{"compound": "In6P5As", "space_group": "P3m1", "method": "GFN1-xTB (tight binding)", "lowest optical phonon frequency at Γ (imaginary shown as negative) [cm^-1]": 24.91}
{"compound": "Cd5SeTe4", "space_group": "I-4", "method": "HSE06@PBE", "calculated minimum direct energy gap [eV]": 1.414, "expt.": "Cd5SeTe4 (alloy, F-43m): band gap 1.43 eV (photoluminescence)"}
{"compound": "CaSnO3", "space_group": "R3m", "method": "PBE+D3(BJ)", "remark": "doubtful: it includes the strain energy of another functional's geometry", "heat of formation [eV per atom]": -2.19}
{"compound": "KNaZn2F6", "space_group": "Fm-3m", "system": "pressurized to 6 GPa", "method": "PBE+D3(BJ)", "calculated energy band gap [eV]": 3.62}
{"compound": "gray tin (Sn)", "method": "optB86b-vdW", "density of electronic states g(E) within roughly 0.2 eV on either side of the Fermi level [states/eV per atom]": 0.079, "Voigt–Reuss–Hill shear modulus [GPa]": 20.46, "VRH Young's modulus [GPa]": 52.28, "elastic tensor component C11 [GPa]": 58.01, "elastic tensor component C12 [GPa]": 29.79, "elastic tensor component C44 [GPa]": 26.24, "expt.": "C11 69 GPa (cubic, single crystal), C12 29.3 GPa (gray tin), C44 36 GPa (gray tin (α), single crystal); Sn (I41/amd): shear modulus 18 GPa; Sn (body-centred tetragonal, I41/amd): Young's modulus 55 GPa"}
{"compound": "hexagonal LiO", "system": "+0.5% uniaxial deformation along [11-20]", "method": "HSE06@PBE", "calculated energy band gap [eV]": 4.42, "expt.": "unstrained LiO (P63/mmc): optical gap 3.0 eV (powder, 295 K, UV/Vis diffuse reflectance)"}
{"compound": "HfB2", "space_group": "P6/mmm", "system": "with the lattice vectors of AlB2", "method": "DFT-r2SCAN", "lowest optical phonon frequency at Γ (imaginary shown as negative) [cm^-1]": 555.9}
{"compound": "Mn3P4O6F6", "space_group": "I-43m", "method": "PBE+U", "mean atomic volume [A^3/atom]": 15.2}